Computed values

AlGaP$_2$ [#156] by DFT (PBE) -> volume per atom 21 Å³/atom
Ba$_2$ZrSnO$_6$ [#123] by MACE-MPA-0+D3(BJ) (machine-learned potential) (remark: without LO-TO splitting) -> maximum zone-center phonon frequency (no LO-TO splitting) 685 cm-1
Sr$_2$InTaO$_6$ [#12] by HSE06@PBE -> calculated band gap 5.6 eV; vs experiment: Sr2InTaO6 (P21/c): band gap 3.84 eV (powder, diffuse reflectance)
Eu2In2O2S3 [C2/m] by PBE+U -> length of lattice vector a 12.76 Å, b-axis lattice constant 3.910 Å, c lattice constant 9.395 Å, angle between the a and c axes of the conventional cell 124.9 °
In$_2$Sc$_3$Al$_3$N$_8$ [#6] by PET-OMat-S (machine-learned potential) -> frequency of the lowest Γ-point optical mode (negative values denote imaginary frequencies) 94.82 cm-1
YCuMn$_3$O$_8$ [#156] by PBE+U -> magnetic moment per atom 0.7 μ_B/atom
Ba$_3$AsPO$_8$ [#160], [0001] axis strained uniaxially by +1.5% by PBEsol+D3 -> electron effective mass m* 0.49 m0
Gd3NbO7 [C2221] by PBE+U -> volume per atom 14 Å³/atom
Pt$_2$HgS$_3$ [#164] by LAK (remark: doubtful: it includes the strain energy of another functional's geometry) -> heat of formation -0.4 eV per atom
InSbS$_3$ [#12] by DFT-LDA -> heat of formation -0.5 eV per atom
Co3PdSi4 [R3] by DFT (PBE) (remark: doubtful: it includes the strain energy of another functional's geometry) -> heat of formation -0.5 eV per atom
Ti$_4$Si$_3$Ge [#69] by PET-MAD-S 1.6 (machine-learned potential) -> volume per atom 15 Å³/atom
Y$_2$Sc$_3$N$_5$ [#12], biaxial ε$_∥$ = +0.75%, (001) plane by MACE-MPA-0+D3(BJ) (machine-learned potential) -> volume per atom 13 Å³/atom
ScInN$_2$ [#123], [110] axis strained uniaxially by +3.6% by DFT-LDA -> total energy per atom referenced to zero strain 11.86 meV atom⁻¹, applied uniaxial stress (σ > 0 for tension) 8.492 GPa
ZrSnO$_4$ [#31] by DFT (PBEsol) -> heat of formation -2.6 eV per atom
InAlPAs [#160], biaxial ε$_∥$ = -1%, (0001) plane by DFT-LDA -> frequency of the lowest Γ-point optical mode (negative values denote imaginary frequencies) 67.22 cm-1
Ga$_2$S$_2$Se [#44], biaxial ε$_∥$ = +2.4%, (100) plane by DFT (PBE) -> frequency of the lowest Γ-point optical mode (negative values denote imaginary frequencies) 43.72 cm-1
Mg$_2$SnSiN$_4$ [#82], biaxial ε$_∥$ = +2%, (001) plane by DFT (PBEsol) -> electron effective mass m* 0.25 m0
Y3Sc2AlN6 [Cm] by r2SCAN meta-GGA -> harmonic mean of the directional hole effective masses 0.464 m0
CoCl2, sheet, +1% uniaxial strain along a shortest lattice vector by DFT (PBE) -> mean nearest-neighbour distance 2.434 Å, vertical height h between the lowest and highest atoms 2.646 Å, shortest Cl–neighbor distance in the first coordination shell 2.434 Å, longest Cl bond length in the first coordination shell 2.449 Å, resulting in-plane strain in the transverse direction -0.484 %
ZnGeN2 [P21/c], -1% uniaxial strain along [100] by PET-MAD-S 1.6 (machine-learned potential) -> total energy per atom referenced to zero strain 0.700 meV atom⁻¹, applied uniaxial stress (σ > 0 for tension) -1.872 GPa
FePb$_2$TaO$_6$ [#225], biaxial ε$_∥$ = +2%, (111) plane by HSE06 hybrid DFT (remark: doubtful) -> magnetic moment per atom 0.5 μ_B/atom
In$_2$GaAlO$_6$ [#8], biaxial ε$_∥$ = +1%, (001) plane by DFT-LDA -> calculated band gap 1.2 eV
Ga5AlAs6 [P3m1] by DFT (PBE) -> heat of formation -0.4 eV per atom